Calculations on a neutral Si vacancy in Y2TiNbSi2 in P-4m2 (24-atom cell) with DFT-PBEsol yield a D(E) averaged from about 0.4 eV below to about 0.4 eV above E_F of 0.929 states/eV per atom, a spin polarisation near the Fermi level of 4.09 %, a total spin magnetic moment of the cell of 2.388 Bohr magnetons and a maximum atom-resolved spin moment of 0.150 Bohr magnetons.
With WC, we obtain for a 2D slab of monoclinic SnInS2Br in #11 (2L) a CBM depth below vacuum of 4.53 eV.
Calculations on a neutral Mg vacancy (next to 2 Cu, 2 La and 8 Mg) in Mg4LaCu in P-62m (54-atom cell, from the pure elements) with DFT-PBEsol yield an energy of formation of 1.19 eV.
Calculations on Y-site Lu (Lu_Y) (next to 12 Si) in hexagonal Y2RhSi3 in #194 (1 of 8 replaced) with r2SCAN+SOC yield a substitution energy E_sub of 0.34 eV.
With DFT-PBEsol, we obtain for CsCl-type TmCd an average volume per atom of 25.2 A^3/atom. Experiment gives TmCd (Pm-3m) a volume of 24.21 Å³/atom (diffraction).
Calculations on tetragonal K3InBr4(100) surface in #139 (thickness t = 6.5 Å) with DFT-PBEsol yield an IP of 4.59 eV.
With PET-OMat-S (machine-learned potential), we obtain for tetragonal Cs2UI4Br2 in #139 (remark: doubtful: the cell and its end members may not have kept one structure) an E_mix (ref. Cs2UBr6 and Cs2UI6, both Fm-3m) of 0.637 meV per atom.
Calculations on the (001) surface plane of orthorhombic hafnium germanate (HfGeO4) in #18 (thickness t = 11.0 Å) with MS0 yield a CBM depth below vacuum of 2.05 eV.